First-principles data

According to DFT-r2SCAN, LiH2OCl [Cmcm] (biaxial ε_∥ = +0.75%, (100) plane) (remark: without LO-TO splitting) has a highest phonon wavenumber at q = 0 (without LO–TO splitting) of 3526 cm-1.

According to DFT (LDA), AlGaScN3 [P3m1] has a harmonic average of the effective mass of holes over crystal directions of 0.762 m_e.

According to DFT-PBE, NiTi5As2 [I4/mcm] has an a-axis length of 9.944 Å and a c-axis lattice parameter of 4.972 Å.

According to DFT-PBE, WV8Ta3 [R3m] (biaxial ε_∥ = -2.4%, (0001) plane) has an a-axis length of 4.897 Å, a c-axis lattice parameter of 25.26 Å, a crystallographic density D_x of 10.77 g/cm^3, a ⟨d_NN⟩ of 2.603 Å, a d_min(V–first shell) of 2.445 Å and a maximum distance from V to its first-shell neighbors of 2.557 Å.

At the DFT-r2SCAN level, ordered Ta0.5Nb0.5C [P-6] shows an a-axis length of 5.312 Å, a c-axis lattice parameter of 6.007 Å, a crystallographic density D_x of 10.11 g/cm^3 and a ⟨d_NN⟩ of 2.161 Å.

According to DFT-PBEsol, ZnHgSTe [R3m] has an a-axis length of 4.173 Å, a c-axis lattice parameter of 21.10 Å, a crystallographic density D_x of 6.662 g/cm^3 and a ⟨d_NN⟩ of 2.521 Å.

According to DFT-PBEsol, CuSc2O3S [P-6m2] has an atomic volume of 14.3 A^3/atom.

According to DFT-PBEsol, InGaAsSb [Pmm2] (-0.75% uniaxial strain along [010]) has a calculated electronic band gap of 0.00 eV.

According to DFT-PBE, Fe [I4/mmm] (-1.5% biaxial (001) strain at constant perpendicular cell length) has a calculated electronic band gap of 0.00 eV. Measurements on unstrained Fe (Im-3m) find a band gap of 0 eV (a metal, no gap).

According to PBE+D4, CdCl2 [R-3m] has a calculated electronic band gap of 3.37 eV. Measurements on it find a band gap of 6.4 eV (single crystal, near-normal-incidence reflectance).

At the rev-vdW-DF2 level, ordered SnS0.125Se0.875 [Pm] shows an average of the 3 shortest interatomic distances from the Sn site of 2.799 Å.

At the DFT-PBEsol level, In3N2Sb [P3m1] shows a crystallographic density D_x of 6.858 g/cm^3, a ⟨d_NN⟩ of 2.369 Å, an a-axis length of 3.502 Å, a c-axis lattice parameter of 22.53 Å and an average of the 4 shortest interatomic distances from the N site of 2.154 Å.

According to PET-MAD-S 1.6 (machine-learned potential), a nanosheet of ZnPbTe2 (remark: without LO-TO splitting) has a highest phonon wavenumber at q = 0 (without LO–TO splitting) of 210 cm-1.

According to DFT-PBEsol, 312 MAX phase Ti3C2Ge (biaxial ε_∥ = +0.75%, (0001) plane) (remark: without LO-TO splitting) has a highest phonon wavenumber at q = 0 (without LO–TO splitting) of 672 cm-1. As measured, unstrained Ti3C2Ge (P63/mmc) has a highest zone-centre phonon of 664 cm⁻¹ (highest Raman-active mode, A1g, Raman spectroscopy).

According to DFT-PBE, LiAsF6 [R-3] (biaxial ε_∥ = +3%, (10-10) plane) has an elastic strain energy of 1.657 meV/atom and an average of the two in-plane principal stresses (tension taken as positive) of 1.303 GPa.

According to DFT-r2SCAN, GeO2 [Fm-3m] has a density of states N(E) averaged over approximately E_F ± 0.2 eV of 0.017 states/eV per atom.

According to PBE+D3(BJ), Mg6ZnO7 [R-3m] (+1.6% uniaxial strain along [0001], other dimensions held) has a calculated minimum direct band gap of 3.070 eV.

At the PBEsol+U level, layered perovskite NiK2F4 shows a maximum spin magnetic moment on a single atom of 1.846 μB. When it is measured, the ordered moment is 2 μB (NiK2F4 type, for Ni).

At the PET-OMat-S (machine-learned potential) level, Ga6InAlSb8 [F-43m] shows an atomic volume of 30.8 A^3/atom.

At the DFT (LDA) level, delafossite CuEuO2 shows a density of states N(E) averaged over approximately E_F ± 0.2 eV of 1.230 states/eV per atom, an average v_F of 0.952 10⁵ m/s, a degree of spin polarisation around E_F of 100 % and a maximum spin magnetic moment on a single atom of 6.145 μB.

According to DFT-PBE, GeSi4C4Sn [Imm2] (+2% biaxial (001) strain at constant perpendicular cell length) (remark: doubtful) has an elastic strain energy of 10.74 meV/atom.

According to DFT (LDA), In10SbP3As6 [P1] ([001]–[100] shear strain: +1.5%) has an elastic strain energy of 0.586 meV/atom and a shear stress τ of 0.490 GPa.

According to HSE06@PBE, AgBiS2 [P3m1] has a calculated electronic band gap of 2.16 eV. In experiments on AgBiS2 (phase not stated), the band gap is 0.9 eV (reflectivity).

At the DFT-PBEsol level, Sn3In5Ni3Sb [Amm2] shows a density of states N(E) averaged over approximately E_F ± 0.4 eV of 0.433 states/eV per atom.

According to DFT-PBE, a nanosheet of ZrSeTe (in-plane strain: +2%, biaxial) has an EA of 4.82 eV.

At the DFT (LDA) level, GaInNAs [P3m1] shows a Debye temperature derived from elastic moduli of 323.7 K.

According to GLLB-SC, TiSnBa2O6 [P4mm] ([001]–[100] shear strain: +4.5%) has a conduction-band effective mass of 0.55 m_e.

At the DFT-PBE level, MoN [P6_3/mmc] (biaxial ε_∥ = +0.8%, (0001) plane) shows a density of states N(E) averaged over approximately E_F ± 0.2 eV of 0.404 states/eV per atom, an elastic strain energy of 2.534 meV/atom and an average of the two in-plane principal stresses (tension taken as positive) of 5.312 GPa.

At the PBE0 level, Sc2YLuO6 [Pm] shows a calculated electronic band gap of 5.46 eV.

At the DFT (LDA) level, Cs3As [Fm-3m] (at p = 2 GPa) (remark: doubtful) shows a mean clamped-ion dielectric constant of 9.568 and a directionally averaged long-wavelength refractive index of 3.093.

According to DFT-PBE, Ti4ScHf3Si8 [Pm] (+2.4% biaxial (001) strain at constant perpendicular cell length) has a density of states N(E) averaged over approximately E_F ± 0.4 eV of 0.432 states/eV per atom.

According to DFT-r2SCAN, In6P2As3Sb [P3m1] (biaxial ε_∥ = +1%, (0001) plane) has a density of states N(E) averaged over approximately E_F ± 0.4 eV of 0.423 states/eV per atom, an elastic strain energy of 1.453 meV/atom and an average of the two in-plane principal stresses (tension taken as positive) of 1.029 GPa.